Simulation summary

## Li5Mn2BiP2 (space group I4/mmm, No. 139)
r²SCAN results
largest atomic moment: 3.92 μB
magnetisation: 0.00 T
size of the spin polarisation at Fermi level: 0.0 %
lead of parallel spins over the best other order: -421 meV per magnetic atom

## TlMn3CrO8 (space group R-3m, No. 166)
r²SCAN results
largest atomic moment: 2.57 μB
magnetisation: 0.00 T
lead of parallel spins over the best other order: -3 meV per magnetic atom

## MnGa2O4 (space group Fd-3m)
r2SCAN+U results
largest atomic moment: 4.05 μB
magnetisation: 0.00 T
lead of parallel spins over the best other order: -23.7 meV per magnetic atom
observed: ordered moment 3.6 μB (cubic, for Mn, 4.2 K)

## NaV2F6 (space group P4/nbm, No. 125)
r2SCAN+U results
remark: the magnetic order is undecided
largest atomic moment: 1.88 μB
magnetisation: 0.49 T
size of the spin polarisation at Fermi level: 100 %
lead of parallel spins over the best other order: 1 meV per magnetic atom

## RbVP2S7 (space group C2, No. 5)
r2SCAN+rVV10 results
largest atomic moment: 1.69 μB
magnetisation: 0.00 T
lead of parallel spins over the best other order: -3 meV per magnetic atom

## TlFe(CO3)2 (space group R-3, No. 148)
r2SCANh results
largest atomic moment: 4.05 μB
magnetisation: 0.00 T
lead of parallel spins over the best other order: -19 meV per magnetic atom

## Gd2CuAl (space group Fm-3m, No. 225)
PBE results
largest atomic moment: 7.07 μB
magnetisation: 1.83 T
size of the spin polarisation at Fermi level: 16 %
lead of parallel spins over the best other order: 12 meV per magnetic atom

## Ni11Fe4S16 (space group P3m1)
r²SCAN results
largest atomic moment: 3.54 μB
magnetisation: 0.06 T
size of the spin polarisation at Fermi level: 24 %
lead of parallel spins over the best other order: -104 meV per magnetic atom

## Ni2CoTe2 (space group P21/m)
PBE results
largest atomic moment: 1.01 μB
magnetisation: 0.17 T
size of the spin polarisation at Fermi level: 1 %
lead of parallel spins over the best other order: 6.8 meV per magnetic atom

## EuIr2Ga2 (space group I4/mmm)
r²SCAN results
largest atomic moment: 6.78 μB
magnetisation: 0.89 T
size of the spin polarisation at Fermi level: 69 %
lead of parallel spins over the best other order: 32 meV per magnetic atom

## Mg2MnN3 (space group Cmc21, No. 36)
r²SCAN results
largest atomic moment: 1.62 μB
magnetisation: 0.00 T
lead of parallel spins over the best other order: -1 meV per magnetic atom

## PbFe2O4 (space group R3, No. 146)
r2SCAN+U results
largest atomic moment: 3.66 μB
magnetisation: 0.00 T
lead of parallel spins over the best other order: -321 meV per magnetic atom

## Gd2RuGe2 (space group C2/m, No. 12)
r²SCAN results
largest atomic moment: 7.23 μB
magnetisation: 1.64 T
size of the spin polarisation at Fermi level: 11 %
lead of parallel spins over the best other order: 6 meV per magnetic atom

## CrOF2 (space group P3112)
PBE results
largest atomic moment: 1.39 μB
magnetisation: 0.00 T
lead of parallel spins over the best other order: -27 meV per magnetic atom

## KNa2CrF6 (space group P4mm, No. 99)
r2SCAN+U results
largest atomic moment: 2.34 μB
magnetisation: 0.00 T
lead of parallel spins over the best other order: -15 meV per magnetic atom

## GdNi2P2 (space group I4/mmm, No. 139)
r²SCAN results
largest atomic moment: 7.03 μB
magnetisation: 0.00 T
size of the spin polarisation at Fermi level: 0.0 %
lead of parallel spins over the best other order: -5 meV per magnetic atom

## Eu2Zn2P3 (space group C2/m)
PBE results
largest atomic moment: 6.72 μB
magnetisation: 1.11 T
size of the spin polarisation at Fermi level: 61 %
lead of parallel spins over the best other order: 6 meV per magnetic atom

## A-site-ordered spinel LiFeCr4O8
r2SCAN+U results
remark: the magnetic order is undecided
largest atomic moment: 3.80 μB
magnetisation: 0.08 T
lead of parallel spins over the best other order: -90 meV per magnetic atom
observed: Li0.5Fe0.5Cr2O4 (alloy, spinel, F-43m): saturation moment per atom 0.0143 μB (0 K)

## Sm7Hg6Si2 (space group I4/mmm)
r²SCAN results
remark: 4f moments left out; the magnetic order is undecided
largest atomic moment: 0.19 μB
magnetisation: 0.04 T
size of the spin polarisation at Fermi level: 14 %
lead of parallel spins over the best other order: -1 meV per magnetic atom

## W4Co2Ni3Be3 (space group Amm2, No. 38)
r²SCAN results
largest atomic moment: 1.59 μB
magnetisation: 0.40 T
size of the spin polarisation at Fermi level: 5 %
lead of parallel spins over the best other order: 28 meV per magnetic atom

## NaCa2CmSe4 (space group I4/mmm)
r²SCAN results
largest atomic moment: 6.75 μB
magnetisation: 0.00 T
lead of parallel spins over the best other order: -2 meV per magnetic atom

## orthorhombic CaFeO3
r²SCAN results
remark: the magnetic order is undecided
largest atomic moment: 3.43 μB
magnetisation: 0.00 T
size of the spin polarisation at Fermi level: 0.0 %
lead of parallel spins over the best other order: -2 meV per magnetic atom
observed: ordered moment 3.5 μB (for Fe, the larger of two Fe moments, in a spiral model, at 15 K, by neutron diffraction, on a powder)

## NaVSe2 (space group R-3m, No. 166)
r2SCAN+rVV10 results
largest atomic moment: 1.89 μB
size of the spin polarisation at Fermi level: 100 %

## Cs3MnF5 (space group P63/mcm)
r2SCAN+U results
largest atomic moment: 4.32 μB
magnetisation: 0.00 T
lead of parallel spins over the best other order: -1 meV per magnetic atom